Within DFT (PBE), Pb2HfTiO6 (space group I4/m) (-1.5% biaxial strain in the (001) plane) is found to have an atomic volume of 13.1 Å³/atom.
Within PET-OMat-S (machine-learned potential), CsCu4S3 (space group P4/mmm, No. 123) is found to have an atomic volume of 19.1 Å³/atom.
Nb2TaGeO8 (space group Pmm2, No. 25) was studied in DFT (PBEsol), where its atomic volume equals 10.5 Å³/atom.
B1 hafnium nitride was studied in r2SCAN meta-GGA, where its atomic volume equals 11.5 Å³/atom. Experimentally, it has a volume of 11.53 Å³/atom (diffraction).
Al4B4N5As3 (space group P3m1, No. 156) was studied in DFT (PBE), where its atomic volume equals 11.7 Å³/atom.
ZrNbCrN3 (space group Imm2, No. 44) (under biaxial strain of -2.25% in the (001) plane) was studied in PET-OMat-S (machine-learned potential), where its atomic volume equals 10.5 Å³/atom.
PdNi3Si4 (space group Pm, No. 6) was studied in r2SCAN meta-GGA, where its atomic volume equals 12.6 Å³/atom.
clinopyroxene magnesium metagermanate (space group C2/c, No. 15) (+1.2% axial strain in the [001] direction) was studied in PET-MAD-S 1.6 (machine-learned potential), where its atomic volume equals 10.9 Å³/atom. In experiments on unstrained MgGeO3 (C2/c), the volume is 10.88 Å³/atom (293 K, diffraction).
Within PET-OMat-S (machine-learned potential), Fe6Co6PtNi (space group P4mm, No. 99) (under biaxial strain of -0.5% in the (100) plane) is found to have an atomic volume of 11.7 Å³/atom.
Within PBE+U, Eu3Ag3Sb4 (space group I-43d) is found to have an atomic volume of 27.9 Å³/atom.
ordered SrHf0.5Ti0.5O3 (space group P4/mmm, No. 123) (under biaxial strain of -1.5% in the (100) plane) was studied in DFT (PBEsol), where its atomic volume equals 12.5 Å³/atom.
chalcopyrite copper gallium diselenide (under biaxial strain of -1.2% in the (001) plane) was studied in MACE-MPA-0 (machine-learned potential), where its atomic volume equals 22.5 Å³/atom. When unstrained CuGaSe2 (I-42d) is measured, the volume is 21.76 Å³/atom (293 K, diffraction).